1. CsCl-type USb: HSE06 DOS within ~0.2 eV of E_F 0.608 states/eV per atom, near-E_F spin polarization 67.88 %, highest spin moment of any atom 2.685 Bohr magnetons, E − E_rocksalt 238.7 meV/atom [measured: USb (NaCl type, Fm-3m): ordered moment = 2.82 μB (for U, extrapolated to 0 K, neutron diffraction)]
2. Pt-Pd compound PtPd₇ (space group #65): LDA DOS within ~0.2 eV of E_F 2.176 states/eV per atom
3. NiZrGeAs (space group P4/nmm), at 8 GPa: TASK (remark: doubtful: the run may have ended in a false, metastable or unconverged electronic or spin state) DOS within ~0.2 eV of E_F 0.686 states/eV per atom, near-E_F spin polarization -19.08 %, highest spin moment of any atom 0.132 Bohr magnetons
4. Zr-Cr-Ir-Rh compound Zr₄Cr₂IrRh (space group #123): r²SCAN DOS within ~0.2 eV of E_F 0.603 states/eV per atom, near-E_F spin polarization -38.30 %, highest spin moment of any atom 2.242 Bohr magnetons
5. Gd-Co-Ga compound GdCoGa₂ (space group #65): r²SCAN DOS within ~0.2 eV of E_F 0.658 states/eV per atom, near-E_F spin polarization 6.07 %, highest spin moment of any atom 6.853 Bohr magnetons
6. BaPd2As2 (space group C2/m), at 3 GPa: SOGGA (remark: doubtful) DOS within ~0.2 eV of E_F 0.471 states/eV per atom
7. CsCdSbP2 (space group C2/m): GGA-PBEsol DOS within ~0.2 eV of E_F 0.104 states/eV per atom
8. Mn-Ni-Al compound Mn₄NiAl₅ (space group #123), ε_biax = +2% in the (100) plane: GGA-PBEsol DOS within ~0.2 eV of E_F 0.509 states/eV per atom, near-E_F spin polarization -33.15 %, highest spin moment of any atom 2.305 Bohr magnetons, E(ε) − E(0) 7.916 meV/atom, direction-averaged in-plane stress σ_ip (positive for tension) 5.102 GPa
9. Pt-Cu-Al compound Pt₄Cu₃Al (space group #139), ε_biax = +2% in the (001) plane: HSE06 DOS within ~0.2 eV of E_F 0.248 states/eV per atom
10. rocksalt ZrN (space group #225): r²SCAN DOS within ~0.2 eV of E_F 0.323 states/eV per atom, average electron speed at the Fermi level 10.47 10⁵ m/s, Hill-averaged shear modulus G_H 159.3 GPa, Hill Young's modulus E_H 397.9 GPa, second-order elastic constant C11 557.7 GPa, second-order elastic constant C12 117.0 GPa [measured: shear modulus = 153 GPa (rock salt, average shear modulus), Young's modulus = 510 GPa (fcc), C11 = 471 GPa (rock salt), C12 = 88 GPa (295 K, neutron scattering)]
11. silver copper fluoride (AgCu₂F₄) (space group #111), pressure: 1 GPa: r²SCAN DOS within ~0.2 eV of E_F 0.479 states/eV per atom, near-E_F spin polarization -100 %, highest spin moment of any atom 0.428 Bohr magnetons
12. Ag-In compound Ag₂In₅ (space group #12): WC DOS within ~0.2 eV of E_F 0.411 states/eV per atom